DFT results

At the DFT-HSE06 level, Zn_Ag in LiAgGa2S4 (space group I-4) (1-in-4 replacement) (remark: doubtful: it includes the strain energy of another functional's geometry) shows an energy of substitution of 1.01 eV.

According to SCAN+rVV10, Y3Ag2Al (space group P4/mmm) has a N(E) within ~0.4 eV of E_F of 0.569 states/eV per atom.

According to DFT-PBEsol, SrZn2F6 (space group C2/m) has a m_e* of 0.55 m_e.

At the PBE0 level, cesium iodate (CsIO3) (space group Pmn21) shows a computed band gap E_g of 4.93 eV. Experiment gives CsIO3 (R3m) a band gap of 4.2 eV (powder).

At the DFT-PBEsol level, Al_Mo⁰ (site 3 of 3) in Mo3Co2PtAl2 (space group Pm) (32 atoms per supercell) shows a N(E) within ~0.4 eV of E_F of 0.955 states/eV per atom, a spin polarisation in the vicinity of the Fermi level of -0.17 %, a total magnetization of the cell of 0.247 μB and a maximum local spin moment of 0.098 μB.

According to LDA+U, FeHgO(100) (space group C2/m) (film thickness 4.3 Å) (remark: doubtful) has an electron affinity of 5.19 eV.

According to DFT-PBEsol, SrRuPF(100) (space group P4/nmm) (film thickness 6.0 Å) has a N(E) within ~0.2 eV of E_F of 0.485 states/eV per atom.

At the r²SCAN0 level, ordered Mg0.25Zn0.75S (space group I-42m) shows a computed largest energy gap near the Fermi level of 4.627 eV and a computed electronic gap between occupied and empty levels of 4.627 eV. Experiment gives Mg0.25Zn0.75S (alloy, P63mc) a band gap of 3.95 eV (film, 300 K, optical transmission).

At the DFT-PBEsol level, CoCuIn3(11-20) (space group P3m1) (film thickness 4.4 Å) (remark: doubtful) shows a N(E) within ~0.2 eV of E_F of 0.777 states/eV per atom.

According to PET-MAD-S 1.6 (machine-learned potential), La3As2S (space group P-3m1) has a B_0 of 64 GPa.

According to PET-OMAD-S (machine-learned potential), Ta5Rh (space group P4/mmm) (remark: without LO-TO splitting) has a top zone-centre optical mode of 180 cm^-1.

At the HSEsol level, the (001) facet of celestine (strontium sulfate) (space group Pnma) (film thickness 3.4 Å) shows a computed band gap E_g of 6.11 eV.